Computed values

NbVSb4 (Cm)
functional: DFT (r2SCAN)
formation enthalpy: -0.20 eV/atom

NaFe4Sb12 (Im-3)
functional: DFT (r2SCAN)
incompressibility: 71 GPa
measured: bulk modulus 85 GPa (filled skutterudite, compression to 9.5 GPa)

RuV2O5 (P2/c)
functional: r2SCAN+U
formation enthalpy: -2.03 eV/atom

Ti2Si (I4/mcm), (001) surface plane
functional: DFT (r2SCAN)
surface formation energy: 2.41 J m⁻²

TiCd2 (P6/mmm)
functional: isotropic Eliashberg theory in PBEsol
superconducting transition temperature from isotropic Eliashberg theory: 0.3 K

ScWAs3 (Cm)
functional: r2SCAN+rVV10
formation enthalpy: -0.62 eV/atom

CaCd2Cl6 (Pnnm)
functional: DFT (r2SCAN)
crystallographic density Dx: 3.40 g/cm³
E_hull (compound itself excluded from the hull): 19 meV per atom
atomisation energy per atom: 3.15 eV/atom

VMoF8 (Amm2)
functional: r2SCAN+U+rVV10
average volume per atom: 17.3 Å³ per atom

FeCoPd2As2 (P-4m2)
functional: DFT (r2SCAN)
average volume per atom: 14.2 Å³ per atom

Ni3MoO6 (R3)
functional: r2SCAN+U
average volume per atom: 10.2 Å³ per atom

YGeRuO6 (P312)
functional: DFT (r2SCAN)
formation enthalpy: -2.15 eV/atom

Sr3Fe2O5 (Cmmm)
functional: r2SCAN+U
crystallographic density Dx: 5.32 g/cm³
E_hull (compound itself excluded from the hull): 88 meV per atom

AlB (R-3m)
functional: DFT (r2SCAN)
crystallographic density Dx: 2.97 g/cm³
E_hull (compound itself excluded from the hull): 56 meV per atom
atomisation energy per atom: 4.88 eV/atom
D(EF): 0.18 per eV per atom

Sc2SnO5 (Pbcn)
functional: r2SCAN+rVV10
formation enthalpy: -3.06 eV/atom

Y2BiO5 (P-1)
functional: r2SCAN+rVV10
average volume per atom: 14.3 Å³ per atom

NaCaFe2Te4 (P2/m), double counting: fixed, bands: pbesol, kelvin: 600
functional: PBEsol+DMFT at 600 K with a fixed double counting, paramagnetic
PM-state E_gap (DMFT): 0.0 eV
largest screened local moment along one axis from paramagnetic DMFT: 3.21 Bohr magnetons
largest instantaneous local magnetic moment along one axis from DMFT: 3.28 Bohr magnetons

AlMo3N5 (C2/m)
functional: DFT (r2SCAN)
crystallographic density Dx: 7.05 g/cm³
E_hull (compound itself excluded from the hull): 54 meV per atom
atomisation energy per atom: 5.68 eV/atom
D(EF): 0.13 per eV per atom

U4Co4GaAl (P2/m)
functional: DFT (r2SCAN)
crystallographic density Dx: 13.66 g/cm³
E_hull (compound itself excluded from the hull): -4 meV per atom
atomisation energy per atom: 4.99 eV/atom
D(EF): 0.77 per eV per atom

LuCo2Tl (Pmma)
functional: DFT (PBEsol)
formation enthalpy: -0.15 eV/atom

YCu3O3 (Pnna)
functional: DFT (r2SCAN)
computed smallest direct gap: 1.84 eV

CaAgCu2Co2Ge2O12 (Pnnn)
functional: DFT (r2SCAN)
formation enthalpy: -1.37 eV/atom

ScIn3O3 (P1)
functional: DFT (r2SCAN)
crystallographic density Dx: 6.21 g/cm³
E_hull (compound itself excluded from the hull): 51 meV per atom
atomisation energy per atom: 4.81 eV/atom
D(EF): 0.13 per eV per atom

Mn2Ru3Sn (P-3m1)
functional: DFT (r2SCAN)
incompressibility: 202 GPa

tungsten triselenide (P63/mcm)
functional: r2SCAN+rVV10
formation enthalpy: -0.13 eV/atom

MnAu6Zn (C2/m)
functional: DFT (r2SCAN)
maximum local magnetic moment: 4.29 Bohr magnetons
magnetic polarization J: 0.00 T
absolute spin polarisation at the Fermi level: 0.00 %
energetic preference for ferromagnetism over the lowest-lying alternative ordering: -5 meV per magnetic atom

Ba2Mn2ZnAs2Te2 (P-4m2)
functional: r2SCAN+rVV10
modulus of elasticity in shear: 26 GPa
elastic modulus: 65 GPa

CuScO (R3)
functional: DFT (r2SCAN)
crystallographic density Dx: 5.27 g/cm³
E_hull (compound itself excluded from the hull): 100 meV per atom
atomisation energy per atom: 5.73 eV/atom
D(EF): 0.25 per eV per atom

Al2IrO5 (Pbam)
functional: the learned potential PET-MAD, at its own relaxed structure and not DFT's
MLIP-relaxed volume: 11.74 Å³ per atom
ML-potential energy of formation for structures optimised with the same potential: -2.217 eV/atom
MLIP energy above competing phases (MLIP-relaxed structures): 203 meV per atom

VMnB2 (Amm2)
functional: DFT (r2SCAN)
modulus of elasticity in shear: 208 GPa
elastic modulus: 481 GPa

Mn3Pd (R-3m), (01-12) surface plane
functional: DFT (r2SCAN)
surface formation energy: 1.50 J m⁻²

SbBSeS3 (P-1)
functional: r2SCAN+rVV10
crystallographic density Dx: 3.64 g/cm³
E_hull (compound itself excluded from the hull): 56 meV per atom
atomisation energy per atom: 3.80 eV/atom

cadmium(II) fluoride (P42/mnm)
functional: DFT (r2SCAN)
computed smallest direct gap: 3.57 eV
measured: CdF2 (Fm-3m): smallest direct gap 8.4 eV